SevenNet-l3i5 (machine-learned potential) run on GeO2 in Ima2 finished: volume per atom = 20.1 Å^3/atom; vs experiment: GeO2 (P42/mnm): volume = 9.22 Å³/atom (diffraction)
DFT-PBE run on ordered Si0.375Ge0.625 in Pm finished: volume per atom = 22.6 Å^3/atom
MACE-MPA-0 (machine-learned potential) run on InBSb2 in R3m, at 2 GPa finished: volume per atom = 24.2 Å^3/atom
DFT-PBE run on NiFe4 in C2/m, (100) plane strained biaxially by +1.5% finished: volume per atom = 11.8 Å^3/atom
GFN1-xTB (tight binding) run on GeSi2N4 in Cc, (001) plane strained biaxially by -2.25% finished: volume per atom = 10.6 Å^3/atom
MACE-MPA-0 (machine-learned potential) run on ReMoO5 in Cc finished: volume per atom = 12.2 Å^3/atom
DFT-PBEsol run on ordered In1.5Ga0.5O3 in R3 finished: volume per atom = 11.9 Å^3/atom
DFT-PBE run on B2 cesium chloride finished: volume per atom = 37.0 Å^3/atom; vs experiment: volume = 35.04 Å³/atom (diffraction)
PET-OMat-S (machine-learned potential) run on Cs2PbGeCl6 in P4/mmm finished: volume per atom = 34.3 Å^3/atom
CHGNet 0.3.0 (machine-learned potential) run on NiCoTiSi6 in I4mm, under uniaxial strain of +3% in the [100] direction finished: volume per atom = 14.3 Å^3/atom
DFT-PBEsol run on MnPt2CoB2 in Cm, +1.2% biaxial strain in the (001) plane finished: volume per atom = 10.7 Å^3/atom
revPBE run on SnInLu in Imma finished: volume per atom = 27.1 Å^3/atom
DFT-PBEsol run on silica in P6222, (10-10) plane strained biaxially by +2.4% finished: volume per atom = 14.2 Å^3/atom; vs experiment: unstrained SiO2 (P6222): volume = 13.23 Å³/atom (diffraction)
DFT (r2SCAN) run on half-Heusler NiScSb finished: volume per atom = 18.7 Å^3/atom
DFT (r2SCAN) run on W3TeO12 in Cm, at 5 GPa finished: volume per atom = 13.4 Å^3/atom
DFT-PBE run on Ge2As2STe4 in Cm finished: volume per atom = 28.9 Å^3/atom
PBE+D3(BJ) run on beta-gallium(II) sulfide finished: volume per atom = 21.8 Å^3/atom; vs experiment: volume = 21.57 Å³/atom (diffraction)
PET-OMat-S (machine-learned potential) run on ZrO2 in Pca21, -1% biaxial strain in the (100) plane finished: volume per atom = 11.4 Å^3/atom; vs experiment: unstrained ZrO2 (Pca21): volume = 11.28 Å³/atom (diffraction)
DFT-PBE run on MgZnO2 in P4/mmm, +3% biaxial strain in the (001) plane finished: volume per atom = 10.3 Å^3/atom
DFT-PBEsol run on HfZr3O8 in I-42m, at 6 GPa finished: volume per atom = 10.7 Å^3/atom
SevenNet-l3i5 (machine-learned potential) run on VTaTe2 in R-3m (remark: doubtful: it relaxed to a cell whose proportions differ from the given one's by over 8%) finished: volume per atom = 22.6 Å^3/atom
SevenNet-0 (machine-learned potential) run on MnNaH3 in Pm-3m, (111) plane strained biaxially by +1.5% (remark: not the ground state) finished: volume per atom = 9.2 Å^3/atom
bond-order (force field) run on ordered Zn0.5Cd0.5Te in P3m1 finished: volume per atom = 30.7 Å^3/atom
PBE+D4+U run on BiCuO2 in P4mm finished: volume per atom = 14.0 Å^3/atom
DFT-PBE run on PtCu in P4/mmm finished: volume per atom = 13.9 Å^3/atom
PBE+D3 run on lithium hydroxide in P4/nmm finished: volume per atom = 8.4 Å^3/atom; vs experiment: volume = 9.08 Å³/atom (diffraction)
rev-vdW-DF2 run on SnPbS2 in P4mm finished: volume per atom = 25.4 Å^3/atom
PET-OMat-S (machine-learned potential) run on Au3K3Sb2 in R-3m, under uniaxial strain of +1.5% in the [0001] direction finished: volume per atom = 32.0 Å^3/atom; vs experiment: unstrained Au3K3Sb2 (R-3m): volume = 29.83 Å³/atom (diffraction)
DFT-PBEsol run on Ga2NiLa in Cmmm, at 12 GPa finished: volume per atom = 17.3 Å^3/atom
MACE-MPA-0 (machine-learned potential) run on CaLaMn2O6 in Fm-3m finished: volume per atom = 11.7 Å^3/atom
DFT (r2SCAN) run on cobalt in Fm-3m, at 5 GPa finished: volume per atom = 10.6 Å^3/atom; vs experiment: Co (Fm-3m) at ambient pressure: volume = 11.13 Å³/atom (291 K, diffraction)
DFT (LDA) run on MoSnS4 in P-6m2 finished: volume per atom = 18.8 Å^3/atom